First-principles data

Formula; Symmetry; System; Functional; Remark; Result; measured
scandium aluminum gallium oxide ScAl2GaO6; R3, No. 146; -; MACE-MPA-0 (machine-learned potential); -; "G_VRH 98.55 GPa; E_Hill 254.0 GPa; elastic stiffness c11 364.7 GPa; elastic stiffness c12 156.6 GPa; elastic stiffness c13 112.6 GPa; elastic stiffness c33 319.9 GPa"; -
Re2WMoTe8; Pm; -; r2SCAN+rVV10; -; density of states N(E) averaged over approximately E_F ± 0.4 eV 0.360 states/eV per atom; -
Cu3Au-type Pt3Mn; -; spins ferromagnetic; DFT (PBE); -; "a-axis length 3.928 Å; density 17.55 g cm⁻³; average nearest-neighbor distance ⟨d_NN⟩ 2.777 Å"; Pt3Mn (Pm-3m): a = 3.897 Å (diffraction)
Sc2O2Se; I4/mmm, No. 139; -; MACE-MPA-0 (machine-learned potential); -; average volume per atom 15 Å3/atom; -
W2MoS3Se3; -; two-dimensional structure, +1% biaxial strain in its plane; DFT (PBEsol); -; effective mass of electrons 0.40 m_0; -
SnSi2Ge3; P3m1; +1% biaxial strain in the (0001) plane; r2SCAN meta-GGA; doubtful: the gap is so narrow that the bands may be crossed or inverted; computed minimum vertical band gap 0.073 eV; -
intermetallic W3Ag; P2/m, No. 10; at 2.5 GPa; rev-vdW-DF2; -; average volume per atom 16 Å3/atom; -
WC-type VC; -; -; PBE+rVV10L; -; computed energy band gap 0.0 eV; VC (NaCl type, Fm-3m): band gap 0 eV (a metal, no gap)
niobium selenide Nb2Se3; P21/m, No. 11; -1% biaxial strain in the (001) plane; DFT (PBE); -; "density of states N(E) averaged over approximately E_F ± 0.2 eV 0.480 states/eV per atom; elastic strain energy 1.795 meV/atom; mean biaxial stress (tension positive) -1.279 GPa"; -
stannite Cu2ZnGeTe4; -; +2% biaxial strain in the (100) plane; PBE+D3(BJ); -; "elastic strain energy 4.124 meV/atom; mean biaxial stress (tension positive) 1.232 GPa"; -
Sn2SSe3; P3m1; +2% biaxial strain in the (0001) plane, other dimensions held; HSE06@PBE; -; computed minimum vertical band gap 1.318 eV; -
chromium molybdenum nitride CrMoN2; P-3m1, No. 164; +0.75% uniaxial strain along [1-100]; r2SCAN meta-GGA; -; computed energy band gap 0.0 eV; -
TiSi2O6; C2; +2% uniaxial strain along [010], other dimensions held; LAK; -; "hole effective mass (harmonic mean over directions) 2.810 m_0; elastic strain energy 0.634 meV/atom; longitudinal stress in uniaxial tension (+) or compression (−) 1.288 GPa"; -
GaAlInB5N8; Pm, No. 6; -0.75% biaxial strain in the (001) plane; revPBE; -; effective mass of electrons 0.81 m_0; -
strontium lead titanium oxide SrPbTi2O6; Fm-3m, No. 225; -; DFT (PBEsol); without LO-TO splitting; top zone-centre optical mode 816 cm^-1; -
Mg2CdZn5S8; R3m; -; PET-OMat-S (machine-learned potential); -; lowest zone-centre optic mode frequency (negative when imaginary) 27.11 cm^-1; -
Ti2GeO6; C2, No. 5; -; MACE-MPA-0 (machine-learned potential); -; "G_VRH 17.04 GPa; E_Hill 39.52 GPa; Poisson's ratio (Voigt–Reuss–Hill average) 0.160; polycrystalline P-wave velocity 3.960 km s⁻¹; transverse sound velocity v_t of the polycrystalline aggregate 2.520 km s⁻¹; elastic Debye temperature θ_D 313.7 K"; -
Mg4ZrSnSi2N8; P1, No. 1; -; PET-OMAD-S (machine-learned potential); -; ΔE_f -1.1 eV atom⁻¹; -
Ca3Fe2Ge4O14; P321, No. 150; -; PBE+U; -; average volume per atom 13 Å3/atom; -
Ba2Hf2N3Cl3; P-4m2, No. 115; -; DFT (PBE); -; computed energy band gap 0.3 eV; -
Sn2GeSi3N8; Pm; -; PW91; doubtful: it includes the strain energy of another functional's geometry; ΔE_f -0.3 eV atom⁻¹; -
indium gallium aluminum phosphide In3Ga2AlP6; C222, No. 21; -; HSE06+D3(BJ)-ATM; -; computed energy band gap 2.1 eV; -
tungsten molybdenum silicide WMo2Si6; C222, No. 21; -2.4% uniaxial strain along [001]; TPSS; -; "elastic strain energy 9.953 meV/atom; longitudinal stress in uniaxial tension (+) or compression (−) -10.09 GPa"; -
Ba2AuSbS4; Pmmm, No. 47; -; r2SCAN+D3(BJ); -; density of states N(E) averaged over approximately E_F ± 0.2 eV 0.260 states/eV per atom; -